First-principles data

Within HISS, Ti2O (P42/mnm) (on the lattice of Zr2O) is found to have an average DOS within approximately ±0.2 eV of the Fermi level of 0.609 states/eV per atom. CsUCuSe₃ (Cmcm) was studied in GGA-PBEsol, where its magnetic moment equals 0.33 μ_B/atom. Within HSE06+D3, C₂N₂Te₂ (P2₁2₁2₁) is found to have a lattice parameter a of 5.298 angstrom, a b-axis length of 6.702 angstrom, a lattice parameter c of 16.91 angstrom, a mass density of 3.400 g/cm^3, an average nearest-neighbor distance of 1.459 angstrom and a shortest C–X distance (X in the first shell) of 1.159 angstrom. Pb₄H₆Cl₁₀Si₄ (P-1) ([100] axis strained by -3.6%, remaining dimensions unchanged) was studied in DFT-LDA, where its m_e* equals 1.12 m₀. Within SevenNet-l3i5 (machine-learned potential), Cu₃SbS₄ (Amm2) (Ima2-ordered) (remark: doubtful: a label or description may not fit the structure that was computed) is found to have a formation energy per atom of -0.17 eV/atom. When Cu3SbS4 (I-42m) is measured, the formation enthalpy is -248 kJ/mol (powder, 298 K, EMF). T-phase bismuth ferrite (uniaxial strain ε = +2.4% along [110]) was studied in PBEsol+DMFT, where its theoretical energy gap equals 1.78 eV. Pb₂SnSiP₄ (I-4) was studied in GGA-PBEsol, where its lowest zone-centre optic mode frequency (negative when imaginary) equals 31.36 cm⁻¹. Sb4Se3 (R-3m) was studied in rev-vdW-DF2, where its cell volume per atom equals 28.3 Å^3/atom.